| compound | space group | case | functional | result | lab value |
|---|---|---|---|---|---|
| tetragonal ScLiSb | P4/nmm, #129 | - | r²SCAN+rVV10 | enthalpy of formation -0.86 eV/atom | - |
| tetragonal AgPd₅P | P4/mmm, #123 | - | r2SCAN | enthalpy of formation -0.33 eV/atom | - |
| 2H-metallic silver | - | (10-11) surface plane | r2SCAN | γ_surf 0.97 J/m² | Ag (Fm-3m): mean surface energy = 1.14 J/m² (crystal-vapour) |
| zinc-blende mercury(II) sulfide | - | - | HSE06+D3 | calculated min. direct gap 0.43 eV; calculated band gap with SOC 0.38 eV; ρ_calc 7.75 g/cc; energy above the convex hull of competing phases 9 meV per atom | density = 7730 kg/m³ (β, 298 K); HgS (F-43m): optical gap = 0.54 eV (film, absorption edge from transmission and reflection) |
| ZnAl2GeN4 | I-42m | interstitial Ag | the study of a defect (r²SCAN, against HSE06's band edges) | formation energy of the defect with the Fermi level at mid-gap, under growth conditions that favour it 6.26 eV; silver interstitial defect formation energy relative to the pure element, with the Fermi level at midgap 6.07 eV | - |
| ScGa3N4 | Cm | - | HSE06 with spin-orbit coupling where it matters, over all directions | CBM effective mass 0.24 m_0 | - |
| high-temperature germanium disulphide | - | - | r2SCAN | high-frequency dielectric constant ε∞ (r2SCAN) 4.61 | - |
| tetragonal Zn₂CdMgS₄ | I-42m, #121 | - | the study of doping limits (r²SCAN+rVV10, against HSE06's band edges) | n-type dopability limit below the conduction-band minimum (CBM) 0.03 eV; p-type Fermi level limit above Ev 0.03 eV | - |
| pyrite-type platinum dinitride | - | - | r²SCAN+rVV10 | cell volume per atom 9.3 Å³/atom | - |
| melilite-type Be₂Y₂SiO₇ | - | - | LDA | magnetic moment per atom 0.00 Bohr magnetons per atom | - |
| orthorhombic In₂HgCu₂S₅ | C222₁, #20 | - | r²SCAN+rVV10 | magnetic moment per atom 0.00 Bohr magnetons per atom | - |
| tetragonal InNbHf₂ | P4/mmm, #123 | - | r²SCAN+rVV10 | cell volume per atom 20.6 Å³/atom | - |
| orthorhombic Be₂ZnS₃ | Fdd2, #43 | - | r2SCAN | high-frequency dielectric constant ε∞ (r2SCAN) 5.15 | - |
| La8Pt17Sb14 | I4cm | - | r2SCAN | bulk modulus K 116 GPa | - |
| Nb15SnC8 | Cm | - | r2SCAN | ρ_calc 7.82 g/cc; energy above the convex hull of competing phases 111 meV per atom; energy of cohesion 7.17 eV/atom; density of states at the Fermi energy 0.33 per eV per atom | - |
| tetragonal FeNb₄Si | P4/mcc, #124 | - | r2SCAN | magnetic moment per atom 0.00 Bohr magnetons per atom | - |